formula & symmetry & theory & result & measured \\
\hline
ReNi4 & I4/m & DFT (PBE) & formation enthalpy -0.06 eV atom⁻¹ & - \\
LuRhCd₄ & No. 216 & r2SCAN meta-GGA & ρ 10.17 g cm⁻³; cohesive energy (E_coh) 2.50 eV atom⁻¹; Fermi-level density of states 0.039 per eV per atom & - \\
BaLa₇Bi₈ & No. 225 & r2SCAN meta-GGA & α²F-weighted log-average phonon energy from r2SCAN 9.6 meV; λ⟨ω²⟩ 21 meV² & - \\
defect chalcopyrite mercury thiogallate & - & r2SCAN+rVV10 & ρ 4.96 g cm⁻³; cohesive energy (E_coh) 3.41 eV atom⁻¹ & density = 5 g/cm³ (defect chalcopyrite) \\
RbCuSc₂Se₄ & No. 63 & r2SCAN+rVV10 & electron effective mass 0.94 m₀ & - \\
HfNbH₃ & No. 160 & r2SCAN meta-GGA & volume per atom 9.6 Å³ per atom & - \\
Li₉Br₇Cl₂ & No. 225 & HSE06 hybrid DFT & computed Eg (direct) 6.37 eV & - \\
ordered Zr₀.₈₇₅Ti₀.₁₂₅O₂ & No. 1 & r2SCAN meta-GGA & magnetic moment per atom 0.00 μB/atom & - \\
CdSbS₂Br & No. 12 & r2SCAN+D4 & ρ 5.08 g cm⁻³; E_hull (compound itself excluded from the hull) -15 meV per atom & - \\
IrGeAs & No. 31 & HSE06 hybrid DFT & computed band-gap energy 0.33 eV & - \\
CdAlF₅ & No. 71 & r2SCAN+rVV10 & computed band-gap energy 5.65 eV & - \\
scheelite-type CaZnF₄ & - & r2SCAN+rVV10 & magnetic moment per atom 0.00 μB/atom & - \\
HgInGaSe₂ & No. 156 & r2SCAN+rVV10 & computed band-gap energy 1.12 eV & - \\
YRhGe₂ & No. 71 & r2SCAN meta-GGA & formation enthalpy -0.90 eV atom⁻¹ & - \\
TiVNiBe₃ & No. 160 & DFT (PBE) & maximum magnetic moment on an individual atom 1.35 Bohr magnetons; saturation magnetization 0.44 T; absolute value of the spin polarization at EF 2 %; energy gain of the FM state over the most stable alternative spin configuration 23 meV per magnetic atom & - \\
NaCu₄Sb & No. 63 & the learned potential PET-MAD, at its own relaxed structure and not DFT's & volume after relaxation with a machine learning potential 16.80 Å³ per atom; ML-potential energy of formation for structures optimised with the same potential -0.093 eV atom⁻¹; ΔE_MLIP vs. competing phases (all phases MLIP-relaxed) 54 meV per atom & - \\
magnesium scandium sulfide & No. 164 & r2SCAN, from the elastic constants & polycrystalline longitudinal sound velocity 5.73 km/s; S-wave velocity VS of the polycrystalline aggregate 2.98 km/s; ΘD (elastic) 334 K & - \\
CsPdTlAs2 & Cmcm & Slack's formula on r2SCAN+rVV10's elastic constants & Slack-model lattice thermal conductivity κL at room temperature 0.3 W/(m·K) & - \\
Tl₃SbS₃ & No. 160 & r2SCAN meta-GGA & ρ 6.79 g cm⁻³; E_hull (compound itself excluded from the hull) -8 meV per atom; cohesive energy (E_coh) 2.96 eV atom⁻¹ & - \\
Na2BiSb & Fm-3m & r2SCAN, from the Fermi surface & mean free-carrier plasma frequency ωpl 8.46 eV & - \\
InOOH-type scandium oxyhydroxide & - & r2SCAN meta-GGA & ρ 3.41 g cm⁻³; E_hull (compound itself excluded from the hull) 12 meV per atom; cohesive energy (E_coh) 5.82 eV atom⁻¹ & ScO(OH) (orthorhombic, Cmcm): density = 3020 kg/m³, or 3.02 g/cm³ \\
YNiSn & No. 189 & r2SCAN meta-GGA & volume per atom 19.8 Å³ per atom & YNiSn (Pnma): volume = 20.30 Å³/atom (diffraction) \\
Sr₃Cu₂O₆ & No. 139 & r2SCAN meta-GGA & computed band-gap energy 0.00 eV & - \\
D019 Ti3In & P63/mmc & PBEsol with the coupling to phonons & electronic heat capacity coefficient γel 8.74 mJ/(mol K²) & - \\